With LDA, we obtain for a (0 0 1)-oriented surface of Al$_{3}$Ru$_{2}$ in I4/mmm (slab thickness = 14.2 Å) (remark: doubtful: the k-mesh, or the interpolation on it, may be too coarse) an electron work function of 3.46 eV. With PBEsol, we obtain for the F$_{O}$ defect (next to 2 Hf) in Ba$_{3}$HfO$_{9}$Ti$_{2}$ in Cmm2 (1 in every 18 substituted) an energy of substitution of 0.40 eV. With PET-OMAD-S (machine-learned potential), we obtain for C$_{2}$MoW in Imm2 a volume of 10.2 Å³/atom. With PBE, we obtain for a (11$\bar{2}$0)-oriented surface of NiSi$_{4}$Ti in R$\bar{3}$m (slab thickness = 7.3 Å) an electron work function of 4.54 eV. With r2SCAN, we obtain for As$_{2}$Ni$_{4}$Zr in P4$_{2}$/mnm (remark: doubtful: it includes the strain energy of another functional's geometry) a formation energy of -0.57 eV atom⁻¹. With SevenNet-l3i5 (machine-learned potential), we obtain for a (11$\bar{2}$0)-oriented surface of HfMoN$_{2}$ in P$\bar{6}$m2 (slab thickness = 8.9 Å) a γ$_{surf}$ of 1.48 J/m^2. With PBEsol, we obtain for the (11-20) surface of SnCd2Se2Te in P-3m1 (6.3 Å film) a D(E) averaged from about 0.2 eV below to about 0.2 eV above E$_{F}$ of 0.398 states/eV per atom. Calculations on CuNi$_{2}$Sn in Ama2 with MACE-MPA-0 (machine-learned potential) yield a volume of 13.4 Å³/atom. Measurements on CuNi2Sn (Fm-3m) find a volume of 13.05 Å³/atom (diffraction). Calculations on a slab cut parallel to the (11$\bar{2}$0) plane of indium(III) nitride (InN) (slab thickness of about 7 Å) with HSE06@PBE yield a VBM depth below vacuum of 5.97 eV. With PET-OMat-S (machine-learned potential), we obtain for B$_{2}$Na$_{6}$SSe$_{5}$ in P1 a bulk modulus B$_{0}$ of 15 GPa. With PBE, we obtain for Sb substituting for Se in a sheet of In2SeS (11.1% Sb) (remark: doubtful) an electron work function of 5.90 eV. Calculations on a (0 1 0)-oriented surface of Ga$_{3}$InN$_{4}$ in Cm (slab thickness = 6.5 Å) with r²SCAN+D3(BJ) yield a VBM depth below vacuum of 5.86 eV.